Computed values

1. monoclinic LiCuRhF6 (#15): DFT (r2SCAN) volume 11 Å³/atom
2. N2H9InP2O8 (Fdd2): DFT (r2SCAN) volume 9 Å³/atom; vs experimental value: volume 8.87 Å³/atom (295 K, diffraction)
3. rhombohedral CsK(ClO4)2 (#166): DFT (r2SCAN) volume 17 Å³/atom
4. trigonal Pd6BP (#163): DFT (r2SCAN) volume 14 Å³/atom
5. orthorhombic ZrSiTe4 (#36): r2SCAN+rVV10 volume 29 Å³/atom
6. monoclinic Ce3Sb2N2 (#12): DFT (r2SCAN) volume 23 Å³/atom
7. InNbS2 (P63/mmc): DFT (r2SCAN) volume 20 Å³/atom
8. orthorhombic Ba2AgGeSi2 (#69): DFT (r2SCAN) volume 27 Å³/atom
9. cubic Li3Ni4Ge4 (#217): DFT (r2SCAN) volume 16 Å³/atom
10. cubic Hf6InBi (#200): DFT (r2SCAN) volume 22 Å³/atom
11. monoclinic K3O (#12): r2SCAN+rVV10 volume 40 Å³/atom
12. orthorhombic TlAgMgSe2 (#67): r2SCAN+rVV10 volume 26 Å³/atom
13. tetragonal Ni2PdGa (#123): DFT (r2SCAN) volume 12 Å³/atom
14. CaSe4Br6 (P-1): r2SCAN+rVV10 volume 30 Å³/atom
15. SrLa5In4 (P4/mmm): DFT (r2SCAN) volume 35 Å³/atom
16. rhombohedral Bi6O8S (#148): DFT (r2SCAN) volume 19 Å³/atom
17. Pd3PtB (Immm): DFT (r2SCAN) volume 14 Å³/atom
18. hexagonal IrCuGa (#187): DFT (r2SCAN) volume 13 Å³/atom
19. NaCuAlF6 (P-31c): DFT (r2SCAN) volume 12 Å³/atom
20. tetragonal KBaTaO4 (#107): DFT (r2SCAN) volume 16 Å³/atom
21. cubic HfCu2Zn (#225): DFT (r2SCAN) volume 14 Å³/atom
22. SrAg2GaS4 (I-42m): DFT (r2SCAN) volume 22 Å³/atom
23. monoclinic C7H17NO2Si (#4): r2SCAN+rVV10 volume 8 Å³/atom
24. hexagonal Ni (#194): DFT (r2SCAN) volume 11 Å³/atom; vs experimental value: Ni (Fm-3m): volume 10.94 Å³/atom (diffraction)
25. HfTiPt6 (P4/mmm): DFT (r2SCAN) volume 16 Å³/atom
26. PtAsS4 (C2/m): r2SCAN+rVV10 volume 20 Å³/atom
27. monoclinic La8ZnGa2 (#12): DFT (r2SCAN) volume 31 Å³/atom
28. orthorhombic Sr3YSe4 (#65): r2SCAN+rVV10 volume 28 Å³/atom
29. orthorhombic Cu3Au8In2 (#65): DFT (r2SCAN) volume 19 Å³/atom
30. C16H12ClFO3S (P-1): r2SCAN+rVV10 volume 10 Å³/atom
31. monoclinic Hf2V4Ge3C3 (#15): DFT (r2SCAN) volume 13 Å³/atom
32. trigonal Tl3PbZn2F9 (#164): DFT (r2SCAN) volume 16 Å³/atom